Compound  Space group  Case  Method  Remark  Result  measured
Au3Ni2Fe3  P2/m  -  DFT-LDA  doubtful  mean density of states in a window of roughly ±0.4 eV centred on E_F 0.984 states/eV per atom  -
Hf7ZrN8  P-6m2  C substituting for N (site 4 of 4), 4.17% C  RPBE  -  mean density of states in a window of roughly ±0.4 eV centred on E_F 0.237 states/eV per atom  -
FeNi  C2/m  -  DFT (PBEsol)  -  mean density of states in a window of roughly ±0.4 eV centred on E_F 1.074 states/eV per atom; spin polarisation in the vicinity of the Fermi level -51.41 %; maximum local spin moment 2.529 μB  FeNi (alloy, Fm-3m): ordered moment = 2.6 μB (for Fe, neutron diffuse scattering)
D023 ZrAl3  I4/mmm  neutral Al vacancy (site 2 of 3), 40-atom cell  DFT (PBEsol)  -  mean density of states in a window of roughly ±0.4 eV centred on E_F 0.318 states/eV per atom  -
Ti8C5  R-3m  neutral missing titanium atom (3-fold site), 26-atom simulation cell  DFT (PBE)  -  mean density of states in a window of roughly ±0.4 eV centred on E_F 0.610 states/eV per atom  -
Mo3W4N7  P-6m2  -  rSCAN  -  mean density of states in a window of roughly ±0.4 eV centred on E_F 0.543 states/eV per atom  -
TaZrSi2  R-3m  hafnium at the zirconium position, on 1 of 7 sublattice sites  r2SCAN meta-GGA  -  mean density of states in a window of roughly ±0.4 eV centred on E_F 0.477 states/eV per atom  -
SnNbS3Se  P3m1  neutral missing selenium atom, 24-atom simulation cell  r²SCAN+rVV10  -  mean density of states in a window of roughly ±0.4 eV centred on E_F 0.246 states/eV per atom  -
ReW  Cmmm  -  DFT (PBEsol)  -  mean density of states in a window of roughly ±0.4 eV centred on E_F 0.823 states/eV per atom  -
WTaS4  P-6m2  iodine at the sulfur position (next to 3 Ta), on 1 of 16 sublattice sites  r2SCAN meta-GGA  -  mean density of states in a window of roughly ±0.4 eV centred on E_F 0.232 states/eV per atom  -
rock-salt hafnium monocarbide  -  titanium at the hafnium position, on 1 of 16 sublattice sites  TPSS  -  mean density of states in a window of roughly ±0.4 eV centred on E_F 0.142 states/eV per atom  -
GaInAsSb  P3m1  -  DFT (PBEsol)  -  mean density of states in a window of roughly ±0.4 eV centred on E_F 0.138 states/eV per atom  -